Computed values

CoAl (space group Pm-3m, #221), cell parameters taken from RuAl / MACE-MPA-0 (machine-learned potential) / shear modulus (Hill average): 64.39 GPa / Young's modulus (Hill average): 148.4 GPa / elastic constant C11: 136.0 GPa / elastic constant C12: 38.81 GPa / elastic constant C44: 77.74 GPa / Poisson's ratio (Hill average): 0.153 [experiment: unstrained CoAl (B2, Pm-3m): Young's modulus 300 GPa (250 K)]
RuTiCl6, sheet / DFT-PBEsol / ionization potential: 5.91 eV
Pt2Mo-type VNi₂ (space group Immm, #71), uniaxially strained by -3% along [010] / DFT-PBEsol / longest distance from Ni to its first shell of neighbours: 2.534 Å / mean transverse strain: 1.383 %
Mg₃CdZn₂O₆ (space group P3m1, #156), uniaxially strained by +1% along [11-20] / DFT-PBE / volume: 13.0 Å³ per atom
CoCuAl₂ (space group P4/mmm, #123) / DFT-PBEsol / net magnetic moment: 0.10 μB per atom
Ba2SrTi3O9 (space group Pmm2), +2% uniaxial strain along [010] / DFT-PBE / theoretical band gap: 1.85 eV
Ta₂O₅ (space group Pmm2, #25), uniaxially strained by -3.6% along [010] / PET-OMat-S (machine-learned potential) / volume: 12.5 Å³ per atom [experiment: unstrained Ta2O5 (Pmmm): volume 12.73 Å³/atom (diffraction)]
LaTaO₄ (space group Cmmm, #65) / DFT-PBEsol / volume: 14.6 Å³ per atom [experiment: LaTaO4 (Cmc21): volume 13.72 Å³/atom (diffraction)]
PbHfO₂S (space group P4/mmm, #123) / DFT-PBEsol / volume: 17.2 Å³ per atom
MnZnOTe (space group P3m1, #156), biaxially strained by +2% in the (0001) plane / hybrid DFT (HSE06) / largest spin moment on one atom: 4.584 μB
Ti₂Sn₃O₁₀ (space group Cmmm, #65) / DFT-PBE / hole mass (harmonic mean over directions): 1.706 m_e
anti-K2NiF4-type Ca₄Bi₂O, uniaxially strained by +3% along [001] / PBE+D3(BJ) / volume: 26.8 Å³ per atom